| compound | space group | system | method | remark | result | experiment |
|---|---|---|---|---|---|---|
| monoclinic Sb4S3Te3 | C2/m | - | DFT-PBE | - | calculated smallest direct gap 0.327 eV | - |
| trigonal SrCdAl2Sb | P3m1 | - | DFT-PBEsol | - | lattice constant a 4.343 Å; lattice constant c 8.242 Å; density 4.635 g/cm³; mean distance to the nearest neighbour 2.812 Å; mean distance from Cd to its 4 nearest neighbours 2.669 Å | - |
| orthorhombic Ta3Nb2C5 | Immm | (010) face, 8.9 Å film | DFT-PBE | doubtful: it includes the strain energy of another functional's geometry | surface energy 1.52 J/m² | - |
| rhombohedral LaScAlGaO6 | R3 | - | MACE-MPA-0 (machine-learned potential) | - | elastic constant C44 73.88 GPa; highest zone-centre vibration of the computed cell 683.4 cm⁻¹; energy of mixing from LaAl2GaO6 and LaSc2GaO6 in the R3 structure -38.58 meV/atom; Poisson's ratio (Hill average) 0.286; longitudinal speed of sound in a polycrystal 7.099 km/s; transverse speed of sound in a polycrystal 3.885 km/s | - |
| ferroelectric LiNbO3 | R3c | - | DFT-HSE06 | - | calculated widest gap near the Fermi level 4.905 eV; calculated gap between filled and empty levels 4.905 eV | band gap 4.19 eV (ultraviolet reflectivity) |
| BiSbSeTe2 | P21/m | sheet, 1 layer | SCAN | - | electron affinity 4.34 eV | - |
| cubic Sn3ZnO4 | Pm-3m | - | MACE-MPA-0 (machine-learned potential) | - | bulk modulus 99 GPa | - |
| alpha-Sn | Fd-3m | (110) surface, 9.4 Å film, hydrogen-capped | DFT-PBE | - | calculated band gap 0.26 eV | bulk Sn (α, Fd-3m): band gap 0.0 eV (0 K) |
| hexagonal TaSSe | P63mc | sheet, 1 layer | PBE+D3(BJ) | - | mean distance to the nearest neighbour 2.514 Å; height between the outermost atoms 3.244 Å; lattice constant a 3.375 Å | - |
| orthorhombic In2GaAs3 | Imm2 | (100) face, 4.2 Å film | PBE+D3 | - | ionization potential 5.12 eV | - |
| monoclinic InGaO3 | C2/m | - | HSE06@PBE | - | calculated band gap 2.73 eV | band gap 3.3 eV (β-Ga2O3 type, approximate) |
| orthorhombic ZrSiN2F2 | Fdd2 | (010) face, 7.4 Å film | SevenNet-l3i5 (machine-learned potential) | - | surface energy 0.91 J/m² | - |
| α-ZrSi | Pnma | (001) surface, 7.9 Å film | DFT-PBEsol | - | density of states within about 0.2 eV of the Fermi level 0.859 states/eV per atom | - |
| ZrTiO4 | C2/m | - | rigid-ion Morse (force field) | - | volume 12.8 Å³ per atom | - |
| orthorhombic SnGe3 | Fmm2 | gallium replacing tin (Ga_{Sn}), 1 in 8 | DFT-r2SCAN | - | lattice constant a 4.146 Å; lattice constant b 9.960 Å; lattice constant c 10.40 Å; mean distance from the doped site to its 4 nearest neighbours 2.480 Å; change in volume per atom -1.539 % | - |
| rhombohedral InGaAl2O6 | R3 | neutral indium antisite on the aluminum site (In_{Al}) (site 2 of 2), 40-atom cell, from the pure elements | SevenNet-l3i5 (machine-learned potential) | - | formation energy 4.07 eV | - |
| Nb3MoCN2 | I4mm | - | DFT (LDA) | - | density of states within about 0.4 eV of the Fermi level 0.534 states/eV per atom | - |
| rhombohedral GaAlO3 | R-3 | (0001) face, 8.9 Å film | DFT-PBE | - | calculated band gap 3.45 eV | GaAlO3 (alloy, R-3c): band gap 6.45 eV (film, XPS energy-loss onset) |
| orthorhombic CsRbO2 | Imm2 | (100) face, 8.4 Å film | DFT-PBE | - | electron affinity 0.99 eV | - |
| rhombohedral InGa3O6 | R3 | - | HSEsol | doubtful: it includes the strain energy of another functional's geometry | energy of mixing from In2O3 and Ga2O3 in the R-3c structure 24.23 meV/atom | - |
| tetragonal Hf2CN | P4/mmm | neutral hafnium vacancy (V_{Hf}) (next to 2 C and 4 N), 32-atom cell, from the pure elements | PET-OMAD-S (machine-learned potential) | - | formation energy 4.68 eV | - |
| cubic Na3Bi | Fm-3m | (110) face, 8.1 Å film | DFT-PBEsol | - | surface energy 0.41 J/m² | - |
| Pb2HfTiO6 | Pmm2 | neutral Hf-on-Ti antisite, 40-atom cell, from the pure elements | DFT-r2SCAN | - | formation energy -0.95 eV | - |
| monoclinic Ti3Mo4 | C2/m | - | PET-OMat-S (machine-learned potential) | - | volume 15.9 Å³ per atom | - |
| rhombohedral RuPdSi4 | R-3m | (11-20) face, 8.1 Å film | DFT-PBE | - | mean distance to the nearest neighbour 2.428 Å; distance between the film's outermost nuclei 6.327 Å; shortest distance between two atoms 2.358 Å | - |
| trigonal Al4Se3S | P3m1 | cadmium replacing aluminum (Cd_{Al}) (site 4 of 4), 1 in 16 | r2SCAN+D3(BJ)-ATM | - | calculated widest gap near the Fermi level 1.074 eV; calculated gap between filled and empty levels 0.000 eV | - |
| monoclinic GeSi3O8 | P2/m | neutral silicon vacancy (V_{Si}) (site 1 of 2), 48-atom cell | DFT-HSE06 | doubtful: the step to a band edge, which was taken from another method's bands, may not hold here | calculated widest gap near the Fermi level 4.642 eV; calculated gap between filled and empty levels 0.507 eV | - |
| Sn2S3Se | Pmn21 | sheet, 2 layers | DFT (LDA) | - | cleavage energy 0.28 J/m² | - |
| Sn4Se3S5 | - | sheet | DFT-PBE | doubtful | electron affinity 5.27 eV | - |
| Hf3Ge3N4O6 | Amm2 | - | DFT-PBEsol | - | mean distance from Ge to its 6 nearest neighbours 2.023 Å | - |
| CdMnBrCl3 | - | sheet | DFT-PBE | doubtful | electron affinity 4.29 eV | - |
| monoclinic SnPbSi4C5Ge | Cm | - | LAK | doubtful: it includes the strain energy of another functional's geometry | formation energy 0.47 eV per atom | - |